In the lab, unstrained Sb2S3 (Pnma) shows a volume of 24.25 Å³/atom (diffraction). At the rVV10 level, stibnite Sb<sub>2</sub>S<sub>3</sub> (Pnma) (+2% [001] uniaxial strain) shows a cell volume per atom of 25.7 Å³ per atom.